Calculated properties

[M05-2X] BaFeZnF6 (P312): maximum local spin moment = 3.765 μ_B
[r2SCAN] MgH4O2Br2 (C2/m): lowest q = 0 optical phonon frequency ν_opt (minus sign if imaginary) = 44.37 cm⁻¹, average high-frequency dielectric constant = 2.519, direction-averaged n(0) = 1.587
[HSE06] orthorhombic Rh3Ru (No. 65): lowest q = 0 optical phonon frequency ν_opt (minus sign if imaginary) = 127.0 cm⁻¹
[PBEsol] orthorhombic Ge3SiO8 (No. 47): Debye temperature derived from elastic moduli = 806.9 K
[MACE-MPA-0 (machine-learned potential)] triclinic SrBO3 (No. 1): G_Hill = 27.46 GPa, E_Hill = 71.04 GPa, ν_H = 0.293, longitudinal wave velocity of the polycrystalline aggregate = 5.261 km/s, transverse acoustic velocity v_T in polycrystalline form = 2.844 km/s, Debye temperature derived from elastic moduli = 389.1 K
[HSE06] VNiIrPt (Pmmm): calculated VBM–CBM gap = 0.0 eV
[PET-MAD-S 1.6 (machine-learned potential)] tetragonal Cu2TaScCa (No. 119) (remark: doubtful: it relaxed to a cell whose proportions differ from the given one's by over 8%): lowest q = 0 optical phonon frequency ν_opt (minus sign if imaginary) = 93.09 cm⁻¹
[LDA] cubic LiIn3 (No. 221): calculated VBM–CBM gap = 0.0 eV
[HSE06] triclinic Au2HPS4 (No. 1), +2% biaxial strain in the (001) plane: calculated VBM–CBM gap = 3.2 eV
[vdW-DF-cx] trigonal Sn2TiS4Se2 (No. 164) (remark: doubtful): electron effective mass m* = 0.66 m_e
[PBEsol] rhombohedral TiSiC2 (No. 160): bulk modulus = 189 GPa
[r2SCAN] tetragonal Au2MgSc (No. 123): atomic volume = 19 Å³/atom
[WC] K3Ag3Sb2 (R-3m): calculated direct gap E_g,dir = 1.170 eV
[HSE06] monoclinic Ta2SiGe (No. 10): bulk modulus = 186 GPa
[PBEsol] K2CdZnP2 (P-6m2): bulk modulus = 37 GPa
[HSE12s] rhombohedral Hf2BTe (No. 166): calculated VBM–CBM gap = 0.0 eV
[r2SCAN] monoclinic Ac2Cs2SeS3 (No. 6), +1.6% uniaxial strain along [100]: lowest q = 0 optical phonon frequency ν_opt (minus sign if imaginary) = 40.48 cm⁻¹, average high-frequency dielectric constant = 4.189, direction-averaged n(0) = 2.047
[r2SCAN] trigonal AlInPSb (No. 156): calculated VBM–CBM gap = 0.4 eV
[SCAN+rVV10] tetragonal Ga4Ta2Zr (No. 139): density of electronic states g(E) within roughly 0.2 eV on either side of the Fermi level = 0.217 states/eV per atom
[HSEsol] α-MoTe2, +3% shear strain between [1-100] and [0001]: calculated VBM–CBM gap = 1.2 eV; vs measured: unstrained MoTe2 (2H hexagonal, P63/mmc): band gap = 0.83 eV
[HISS] tetragonal BeLi2SiTe4 (No. 82), at 2 GPa: calculated direct gap E_g,dir = 2.718 eV
[PBEsol] brookite TiO2, +1.6% uniaxial strain along [001] (remark: without LO-TO splitting): highest-frequency Γ mode without LO–TO splitting = 832 cm⁻¹; vs measured: unstrained TiO2 (rutile, P42/mnm): highest zone-centre phonon = 826 cm⁻¹ (Raman-active B2g mode)
[PET-OMAD-S (machine-learned potential)] cubic TaAlSrBaO6 (No. 216): Debye temperature derived from elastic moduli = 545.2 K
[MACE-MPA-0 (machine-learned potential)] Ca4Ir3RhAg2 (Cm): G_Hill = 26.48 GPa, E_Hill = 71.67 GPa, highest phonon frequency at q = 0 for the cell used in the calculation = 204.1 cm⁻¹, mixing enthalpy with respect to Immm Ca2Rh2Ag and Immm Ca2Ir2Ag = 4.910 meV atom⁻¹, ν_H = 0.353, longitudinal wave velocity of the polycrystalline aggregate = 3.816 km/s
[PBEsol] rhombohedral AlCsC2O6 (No. 148): static dielectric constant = 7
[PBEsol] monoclinic Sc4GaInN6 (No. 8): transverse acoustic velocity v_T in polycrystalline form = 3.486 km/s, Debye temperature derived from elastic moduli = 495.1 K
[r2SCAN] rhombohedral SnCdNa2Cl6 (No. 146) (remark: without LO-TO splitting): highest-frequency Γ mode without LO–TO splitting = 246 cm⁻¹
[TM] CNH6F (R3m), +0.5% biaxial strain in the (0001) plane: calculated VBM–CBM gap = 6.0 eV
[r2SCAN] tetragonal PdLa2Mg2 (No. 139), +3% biaxial strain in the (001) plane, other dimensions held: lowest q = 0 optical phonon frequency ν_opt (minus sign if imaginary) = 44.84 cm⁻¹
[PET-OMat-S (machine-learned potential)] monoclinic BiSc6As2Se3 (No. 12): atomic volume = 22 Å³/atom
[SCAN+rVV10] tetragonal HfGeSe4 (No. 88), -1.2% uniaxial strain along [100]: density of electronic states g(E) within roughly 0.4 eV on either side of the Fermi level = 0.231 states/eV per atom
[MACE-MPA-0+D3(BJ) (machine-learned potential)] MgZn3Se4 (P-43m): bulk modulus = 60 GPa